Simulation summary

- WTeO6 [P4mm]: DFT-PBEsol (remark: doubtful) calculated band gap Eg 0.69 eV
- cubic BaTiO3: MACE-MPA-0 (machine-learned potential) (remark: without LO-TO splitting) highest phonon wavenumber at q = 0 (without LO–TO splitting) 444 cm^-1; vs lab value: BaTiO3 (P4mm): highest zone-centre phonon 519 cm⁻¹ (polycrystal, Raman)
- tetragonal SrHfO3: PBEsol+U calculated band gap Eg 4.07 eV; vs lab value: SrHfO3 (cubic perovskite, Pm-3m): band gap 6.1 eV
- Hf2ZrVSe8 [P-3m1]: PBE+rVV10L average DOS within approximately ±0.4 eV of the Fermi level 0.332 states/eV per atom, spin polarization around the Fermi energy 58.19 %, largest local magnetic moment (spin contribution) 1.381 Bohr magnetons